Calculations on the (101) tetragonal Mg₄HfAg₅ surface (space group No. 123) (12.5 Å thick film) with hybrid DFT (HSE06) (remark: doubtful: it includes the strain energy of another functional's geometry) yield a surface energy per unit area of 1.15 J m-2.
With DFT (r2SCAN), we obtain for neutral interstitial C (Cᵢ) in tetragonal HfZr₄Ag (space group No. 123) (supercell size: 24 atoms, reference: pure elements) an energy of formation of -2.04 eV.
Calculations on Mn substituting for Al in B2 RuAl (space group Pm-3m) (1 in 16) with DFT-PBEsol yield a substitution energy E_sub of 1.11 eV.
Calculations on a Pt-on-Co substitution (Pt_Co) (11-fold site) in monoclinic CuCo₂Sn₂ (space group No. 13) (1 out of 12) with DFT (r2SCAN) yield a substitution energy E_sub of -0.77 eV.
With DFT-PBEsol, we obtain for a Zr-on-Np substitution (Zr_Np) in cubic NpAl₂ (space group No. 227) (1 out of 8) a cell length a of 7.627 Å, a ⟨d⟩ from the doped site to its 16 NNs of 3.191 Å and a volume change per atom of -0.642 %.
With DFT (r2SCAN), we obtain for the (001) orthorhombic LaPtAl surface (space group No. 62) (11.7 Å thick film) (remark: doubtful: it includes the strain energy of another functional's geometry) a surface energy per unit area of 1.29 J m-2.
With DFT (r2SCAN), we obtain for LaY5P2As4 (space group C2/m) a ΔEf of -1.84 eV per atom.
With DD-r²SCANH, we obtain for a neutral N vacancy (site 1 of 2) in B5N2PAs2 (space group Cm) (30-atom cell) a calculated electronic gap between occupied and empty levels of 0.842 eV, a net spin magnetic moment per cell of 1 μ_B and a maximum spin magnetic moment on a single atom of 0.282 μ_B.
With HSE12s, we obtain for an Ag-on-Zn substitution (Ag_Zn) in hexagonal ZnS (1 out of 18) (remark: doubtful) a net spin magnetic moment per cell of 1 μ_B.
Calculations on monoclinic Pb₄Cd₃TeS₂Se₄ (space group No. 8) with SevenNet-l3i5 (machine-learned potential) yield a ΔEf of -0.50 eV per atom.
With DFT-PBEsol, we obtain for a (0001) film of Co (about 10 Å thick, with Ir for the outermost Co) a mean nearest-neighbour distance of 2.437 Å, a thickness between the outermost atoms of 8.251 Å and a nearest-neighbour separation between a substitutional atom and the host film of 2.578 Å.
Calculations on a neutral vacancy on the vanadium sublattice (v_V) in triclinic TaNb₄VC₃ (space group No. 1) (simulation box of 36 atoms) with r²SCAN+D3(BJ)-ATM yield a density of states N(E) averaged over approximately EF ± 0.4 eV of 0.473 states/eV per atom.
Calculations on a neutral Al-on-Ag antisite defect (Al_Ag) (next to 5 Ag, 5 Al and 2 Y) in monoclinic YAg₇Al₅ (space group No. 5) (supercell size: 26 atoms, reference: pure elements) with DFT (r2SCAN) yield an energy of formation of 0.21 eV.
Calculations on an In-on-Zn substitution (In_Zn) in orthorhombic CaZnHf₂N₄ (space group No. 63) (1 out of 4) with optB88-vdW (remark: doubtful: it includes the strain energy of another functional's geometry) yield a substitution energy E_sub of 2.77 eV.
Calculations on hexagonal Ta₅Nb₂N₇ (space group No. 187) with r²SCAN+SOC yield a ΔEf of -1.33 eV per atom.
Calculations on neutral interstitial H (Hᵢ) in cubic IrPdSi (space group No. 216) (supercell size: 48 atoms, reference: pure elements) with DFT (r2SCAN) yield an energy of formation of 0.59 eV.
With SOGGA11, we obtain for a Tl-on-In substitution (Tl_In) (site 2 of 2) in monoclinic YSc₂In₃Te₆ (space group No. 12) (1 out of 9) a calculated electronic gap between occupied and empty levels of 0.000 eV.
Calculations on the (001) lacunar spinel V₄GeSe₈ surface (15.1 Å thick film) with HISS yield a net magnetization of 0.58 μB/atom.
With DFT-PBEsol, we obtain for Si substituting for P (site 3 of 3) in SrPt4P6 (space group C2/c) (1 in 24) a substitution energy E_sub of 0.86 eV.
With DFT (r2SCAN), we obtain for a Cl-on-Br substitution (Cl_Br) in rhombohedral CsBeBr₃ (space group No. 160) (1 out of 27) a substitution energy E_sub of -0.47 eV.
Calculations on a neutral Te-on-Se antisite defect (Te_Se) (site 2 of 2) in rhombohedral Hg₂SeTe (space group No. 160) (supercell size: 32 atoms, reference: pure elements) with DFT (LDA) (remark: doubtful: it includes the strain energy of another functional's geometry) yield an energy of formation of -0.07 eV.
As measured, BeO (wurtzite, P63mc) has a band gap of 10.6 eV. Calculations on BeO (space group Pm-3n) with GW (G0W0@r²SCAN) yield a calculated max. energy gap near EF of 7.899 eV and a calculated electronic gap between occupied and empty levels of 7.899 eV.
Calculations on the (101) tetragonal AgCu₄Zn₅ surface (space group No. 123) (11.2 Å thick film) with vdW-DF3-opt1 yield a density of states N(E) averaged over approximately EF ± 0.2 eV of 0.267 states/eV per atom.
With DFT (r2SCAN), we obtain for rhombohedral La₂Co₂Si (space group No. 166) a cell length a of 3.934 Å and a cell parameter along the c axis of 26.16 Å.